{"formula": "Rh4CuZnGa2", "sg": "P4/mmm", "xc": "r2SCAN", "lattice parameter along the a axis [Å]": 4.219, "unit cell dimension c [Å]": 5.958, "mass density [g/cm³]": 10.65, "mean nearest-neighbour (NN) spacing [Å]": 2.581}
{"formula": "Mn-Pb compound Mn2Pb", "sg": "P-62m, No. 189", "xc": "MACE-MPA-0 (machine-learned potential)", "bulk modulus K [GPa]": 63}
{"formula": "calcium bismuth fluoride CaBiF6", "sg": "P-3, No. 147", "xc": "SevenNet-l3i5 (machine-learned potential)", "remark": "doubtful", "formation enthalpy [eV/atom]": -2.69}
{"formula": "copper tin sulfide CuSnS3", "sg": "R-3, No. 148", "xc": "LDA", "remark": "doubtful: it includes the strain energy of another functional's geometry", "formation enthalpy [eV/atom]": -0.30}
{"formula": "Mn-Fe-Al compound MnFe4Al3", "sg": "P4/mmm, No. 123", "case": "+2% strain applied along the [001] axis", "xc": "r2SCAN", "remark": "doubtful: it relaxed to a cell whose proportions differ from the given one's by over 8%", "mean density of states in a window of roughly ±0.2 eV centred on EF [states/eV per atom]": 0.723, "spin polarization near the Fermi level [%]": -48.75, "highest spin magnetic moment among all atomic sites [μB]": 3.242, "local orbital moment on the most magnetic species [μB]": 0.012, "strain energy [meV/atom]": 12.84, "uniaxial stress (tension positive) [GPa]": 6.255}
{"formula": "Ta-Nb-Co compound TaNbCo4", "sg": "P-3m1, No. 164", "xc": "PET-OMat-S (machine-learned potential)", "remark": "without LO-TO splitting", "top zone-centre optical mode [1/cm]": 356}
{"formula": "Ni7PtSn8", "sg": "P-3m1", "case": "-0.75% uniaxial strain along [1-100]", "xc": "CHGNet 0.3.0 (machine-learned potential)", "strain energy [meV/atom]": 0.053, "uniaxial stress (tension positive) [GPa]": -0.118}
{"formula": "AlBr2I", "sg": "C2/m, No. 12", "xc": "r2SCAN+D3(BJ)", "electron effective mass [m_0]": 0.98}
{"formula": "Ta-Ag compound TaAg3", "sg": "Fm-3m, No. 225", "xc": "r2SCAN", "bulk modulus K [GPa]": 152}
{"formula": "Sc-Ti-Zn compound Sc5TiZn6", "sg": "Immm, No. 71", "xc": "MACE-MPA-0 (machine-learned potential)", "formation enthalpy [eV/atom]": -0.33}
{"formula": "barium strontium cobalt oxide Ba3SrCo2O9", "sg": "P-3m1, No. 164", "xc": "PET-OMat-S (machine-learned potential)", "atomic volume [A^3/atom]": 15.0}
{"formula": "Hf2PtS4Te2", "sg": "P3m1, No. 156", "xc": "rev-vdW-DF2", "formation enthalpy [eV/atom]": -1.10}
{"formula": "Hf3Nb3Pt2", "sg": "Pmm2", "xc": "PBEsol", "atomic volume [A^3/atom]": 17.9}
{"formula": "barium tin oxide Ba3SnO4", "sg": "Amm2, No. 38", "xc": "HSE06", "atomic volume [A^3/atom]": 20.1}
{"formula": "magnesium gadolinium oxide MgGd3O", "sg": "R-3m, No. 166", "xc": "PBEsol", "magnetization M [μ_B/atom]": 0.00}
{"formula": "Ge3S5Te", "sg": "P3m1", "case": "on the lattice of Hf3S5Te", "xc": "TM", "mean density of states in a window of roughly ±0.2 eV centred on EF [states/eV per atom]": 0.253}
{"formula": "A15 Zr3Au", "sg": "Pm-3n", "case": "-3% biaxial strain in the (110) plane", "xc": "PBEsol", "mean density of states in a window of roughly ±0.2 eV centred on EF [states/eV per atom]": 1.046, "strain energy [meV/atom]": 24.99, "mean biaxial stress (tension positive) [GPa]": -7.103}
{"formula": "PtS2", "sg": "R-3m", "case": "at 8 GPa", "xc": "DD-r2SCANH", "calculated minimum vertical band gap [eV]": 1.564}
{"formula": "W-Ru-Co compound W2RuCo", "sg": "P4/mmm, No. 123", "xc": "PET-OMat-S (machine-learned potential)", "elastic stiffness coefficient c44 [GPa]": 152.0, "Hill-averaged Poisson ratio": 0.328}
{"formula": "manganese silicide Mn7Si", "sg": "Fm-3m, No. 225", "xc": "PBEsol+DMFT", "largest screened d-shell local moment in the paramagnetic phase [μB]": 3.393, "largest instantaneous d-electron local moment [μB]": 3.589}
{"formula": "CFN", "sg": "Imm2, No. 44", "xc": "HSE06+D3", "remark": "doubtful: two programs disagree under rVV10", "lattice parameter along the a axis [Å]": 4.262}
{"formula": "C22H18B2", "sg": "P21/c, No. 14", "case": "at p = 2 GPa", "xc": "r2SCAN+D3(BJ)", "atomic volume [A^3/atom]": 8.1, "experiment": "C22H18B2 (P21/c) at ambient pressure: volume 9.31 Å³/atom (108 K, diffraction)"}
{"formula": "In3Ga4BSb8", "sg": "P3m1", "case": "+2.4% uniaxial strain along [11-20]", "xc": "PBEsol", "strain energy [meV/atom]": 3.083, "uniaxial stress (tension positive) [GPa]": 1.504}
{"formula": "La-Zn-In-Sn compound La4Zn4InSn3", "sg": "Pm, No. 6", "xc": "r2SCAN", "mean density of states in a window of roughly ±0.4 eV centred on EF [states/eV per atom]": 0.524}
{"formula": "Pb3CdS2Se2", "sg": "R-3m, No. 166", "xc": "MACE-MPA-0 (machine-learned potential)", "polycrystalline shear modulus in the Voigt-Reuss-Hill approximation [GPa]": 14.58, "Young's modulus (Voigt–Reuss–Hill average) [GPa]": 39.93, "elastic stiffness coefficient c11 [GPa]": 62.99, "elastic stiffness coefficient c12 [GPa]": 46.30, "elastic stiffness coefficient c13 [GPa]": 40.93, "elastic stiffness coefficient c33 [GPa]": 74.87}
{"formula": "La2Fe2SiGe3", "sg": "Cm", "xc": "HSE06", "remark": "doubtful: it includes the strain energy of another functional's geometry", "formation enthalpy [eV/atom]": -0.28}
{"formula": "CsPdC2N2Br", "sg": "I4/mmm, No. 139", "case": "at p = 8 GPa", "xc": "r2SCAN", "atomic volume [A^3/atom]": 20.4}
{"formula": "AgCu8In3", "sg": "R3m", "xc": "PET-OMat-S (machine-learned potential)", "polycrystalline shear modulus in the Voigt-Reuss-Hill approximation [GPa]": 39.97, "Young's modulus (Voigt–Reuss–Hill average) [GPa]": 106.3, "elastic stiffness coefficient c11 [GPa]": 161.8, "elastic stiffness coefficient c12 [GPa]": 78.73, "elastic stiffness coefficient c13 [GPa]": 72.99, "elastic stiffness coefficient c33 [GPa]": 161.8}
{"formula": "niobium mononitride (NbN)", "sg": "Cmcm, No. 63", "case": "in the MoN lattice", "xc": "PBEsol", "mean density of states in a window of roughly ±0.4 eV centred on EF [states/eV per atom]": 0.304}
{"formula": "C20H10F8O4", "sg": "P-1", "xc": "LDA", "remark": "doubtful: it includes the strain energy of another functional's geometry", "formation enthalpy [eV/atom]": -0.59}
{"formula": "Na4SrTe2F2", "sg": "P4/mmm, No. 123", "case": "at p = 4 GPa", "xc": "r2SCAN+D4", "calculated VBM–CBM gap [eV]": 0.47}
{"formula": "HfSnS4", "sg": "P-3m1", "xc": "rev-vdW-DF2", "electron effective mass [m_0]": 0.55}